{"compound": "Ni2In3Bi", "space_group": "Fmm2", "system": "on the lattice of Ag2In3Bi", "method": "PBEsol+DMFT", "largest long-lived d-shell local moment in the paramagnetic state [μ_B]": 0.143, "max. instantaneous d moment [μ_B]": 1.002, "quasiparticle mass enhancement": 1.424}
{"compound": "Mg₂PbZnTe₄", "space_group": "Pm", "system": "uniaxially strained by +1.5% along [100]", "method": "GW (G₀W₀@PBEsol)", "theoretical lowest direct bandgap [eV]": 2.027, "median optical excitation energy [eV]": 4.772}
{"compound": "URh₂Ge₂", "space_group": "I4/mmm", "system": "uniaxially strained by +2.4% along [100]", "method": "DFT (PBEsol)", "V/N [Å³/atom]": 17}
{"compound": "NaPrRuH₆", "space_group": "F-43m", "method": "PBEsol+U+SOC", "max. atomic spin moment m_s [μ_B]": 1.846, "maximum magnitude of the site-projected orbital moment [μ_B]": 2.764}
{"compound": "Ta₂P", "space_group": "Pnma", "method": "rev-vdW-DF2", "remark": "doubtful: it includes the strain energy of another functional's geometry", "heat of formation [eV atom⁻¹]": -0.7}
{"compound": "Cd₂Mn₂SSe₃", "space_group": "P1", "system": "uniaxially strained by +1.2% along [001]", "method": "TPSS", "hole effective mass (harmonic mean over directions) [mₑ]": 0.653, "max. atomic spin moment m_s [μ_B]": 4.307}
{"compound": "CdHgZn2S4", "space_group": "I-42m", "method": "HSE06 hybrid DFT", "remark": "doubtful: it includes the strain energy of another functional's geometry", "heat of formation [eV atom⁻¹]": -0.7}
{"compound": "KLaRu₂O₆", "space_group": "C2/m", "method": "optB88-vdW", "max. atomic spin moment m_s [μ_B]": 1.263}
{"compound": "KTiTe2", "space_group": "R3m", "method": "TPSS", "remark": "doubtful: it includes the strain energy of another functional's geometry", "heat of formation [eV atom⁻¹]": -0.9}
{"compound": "C₂₀H₂₀S₂", "space_group": "P-1", "system": "at p = 2 GPa", "method": "rVV10", "remark": "doubtful", "hole effective mass (harmonic mean over directions) [mₑ]": 2.086}
{"compound": "Cu₄In₃Bi", "space_group": "Pmm2", "method": "r2SCAN meta-GGA", "unit-cell edge length a [Å]": 4.199, "lattice constant b [Å]": 5.031, "lattice parameter c [Å]": 7.256, "mass per unit volume [g cm⁻³]": 8.749, "mean nearest-neighbour (NN) spacing [Å]": 2.600}
{"compound": "B2 TaRu", "system": "at p = 3 GPa", "method": "r2SCAN meta-GGA", "V/N [Å³/atom]": 16, "lab value": "TaRu (Pm-3m) at ambient pressure: volume = 16.19 Å³/atom (diffraction)"}
{"compound": "PbCdSnTe3", "space_group": "P3m1", "system": "+2.4% biaxial strain in the (0001) plane", "method": "r2SCAN meta-GGA", "energy difference ΔE with respect to the unstrained lattice [meV/atom]": 7.198, "mean in-plane stress σ_∥ (positive = tensile) [GPa]": 1.506}
{"compound": "AgCu4CoSn2", "space_group": "Pmm2", "system": "+2% biaxial strain in the (010) plane, other dimensions held", "method": "r2SCAN meta-GGA", "total magnetic moment per atom [Bohr magnetons per atom]": 0.2}
{"compound": "Ti₄GeN₂", "space_group": "Cmcm", "system": "uniaxially strained by +3% along [100]", "method": "r2SCAN meta-GGA", "maximum distance from Ti to its first-shell neighbors [Å]": 2.227, "mean ε_trans [%]": -0.897}
{"compound": "CsGeO6Br", "space_group": "P312", "method": "DFT (PBEsol)", "remark": "without LO-TO splitting", "top zone-centre optical mode [1/cm]": 675}
{"compound": "Fe₉Se₈", "space_group": "Fm-3m", "method": "SevenNet-l3i5 (machine-learned potential)", "heat of formation [eV atom⁻¹]": -0.2}
{"compound": "W₄Ru₂CoCu", "space_group": "Amm2", "method": "r2SCAN meta-GGA", "heat of formation [eV atom⁻¹]": 0.2}
{"compound": "LuSeH", "space_group": "P-6m2", "method": "HSE06 hybrid DFT", "strong-absorption onset (α = 10 μm⁻¹) [eV]": 3.855, "optical reflectivity at a wavelength of 589 nm [%]": 23.76, "refractive index at 589 nm": 2.902, "Im(ñ) at 589 nm": 0.000, "refractive index at 193 nm": 2.669, "Im(ñ) at 193 nm": 2.387}
{"compound": "Co₄AgAl₅", "space_group": "P4/mmm", "method": "r2SCAN meta-GGA", "heat of formation [eV atom⁻¹]": -0.4}
{"compound": "Hf₂Sn₃S₂Se₈", "space_group": "P3m1", "method": "PET-MAD-S 1.6+D3(BJ) (machine-learned potential)", "V/N [Å³/atom]": 25}
{"compound": "NiTi", "space_group": "P-3", "system": "+1% uniaxial strain along [0001], other dimensions held", "method": "HSE06 hybrid DFT", "mean density of states in a window of roughly ±0.4 eV centred on E_F [states/eV per atom]": 0.676, "energy difference ΔE with respect to the unstrained lattice [meV/atom]": 0.801, "uniaxial stress (tension positive) [GPa]": 1.972}
{"compound": "Au₂InBi₂", "space_group": "P6₃/mmc", "system": "at p = 8 GPa", "method": "DFT (PBEsol)", "theoretical electronic band gap [eV]": 0.0}
{"compound": "C24H20O4", "space_group": "P21/c", "system": "at 4 GPa", "method": "r2SCAN+D4", "V/N [Å³/atom]": 8, "lab value": "C24H20O4 (P21/c) at ambient pressure: volume = 9.59 Å³/atom (270 K, diffraction)"}